Formula  Symmetry  measured  Method  B_0 [GPa]
CGe3Sn2  Cm  -  PBEsol  75
AgCu2Mg  I4/mmm  -  MACE-MPA-0 (machine-learned potential)  86
GeMg4O8Si  F-43m  -  PET-MAD-S 1.6 (machine-learned potential)  172
Al2AsSb  P3m1  -  PET-MAD-S 1.6 (machine-learned potential)  59
AuBiPt6  Fm-3m  -  HISS  221
MoGe  P4/nmm  -  r²SCAN  199
As2In5P2Sb  I-4m2  -  PBEsol  56
Al3AsP2  I-4m2  -  GFN1-xTB (tight binding)  69
AgGe2NaPt  I-4m2  -  HSE06  73
dimagnesium silicide  P4/nmm  Mg2Si (Fm-3m): bulk modulus 55 GPa  PBEsol  56
Cd3Hg2Te7Zn2  R3m  -  PBEsol  43
Ga2SiTe  I-42d  -  PET-OMAD-S+D3(BJ) (machine-learned potential)  61
CaMgZn  I4mm  -  PBEsol  36
N4Nb2TiV  Pmm2  -  PET-OMAD-S (machine-learned potential)  290
RuTi3Zn4  P4/mmm  -  PBEsol  128
CrNb2V3  Cmmm  -  PBEsol  195
HfTaSi2C4  P3m1  -  PBEsol  193
NbV2Mn3Al6  Imm2  -  MACE-MPA-0 (machine-learned potential)  144
Al2GaInN2Sb2  Pm  -  PET-OMAD-S (machine-learned potential)  82
Al2Ga2InSb5  I-4m2  -  PET-OMat-S (machine-learned potential)  43
Co3Pt2  R-3m  -  PBEsol  252
BaCd3Pt  I4mm  -  PBEsol  55
AlBiN4Sc2  Pmmm  -  PBEsol  184
Cd2S4SeZn3  R3m  -  PET-OMAD-S (machine-learned potential)  65